DFT results

In the lab, Sn3N4 (Fd-3m) shows a band gap of 1.6 eV (powder, soft X-ray absorption and emission spectroscopy). When spinel tin(IV) nitride (space group Fd-3m) (with r2SCAN cell and atomic positions) is calculated with G0W0 and the Wannier-Mott model, for the lowest exciton, which may be dark or indirect (remark: with the binding by the Wannier–Mott model), the calculated optical gap is 1.55 eV.
When Pr3Ga3Ge2O10S3 (space group P-62c) (with r2SCAN cell and atomic positions) is calculated with G0W0 and the Bethe-Salpeter equation, for the lowest exciton, which may be dark or indirect (remark: 4f levels left out), the calculated optical gap is 4.98 eV.
When LaOBr (P4/nmm) is measured, the band gap is 5.35 eV (powder, diffuse reflectance). When lanthanum oxide bromide (space group P4/nmm) (with r2SCAN cell and atomic positions) is calculated with r2SCAN with independent particles and HSE06's gap, where absorption reaches 1 per μm, the calculated optical gap is 5.95 eV.
We ran r2SCAN with independent particles and HSE06's gap, where absorption reaches 1 per μm on wulfenite (PbMoO4) (space group I41/a) (on the r2SCAN structure) (remark: by direct transitions alone, 0.14 eV above the indirect gap) and found that its calculated optical gap is 3.89 eV.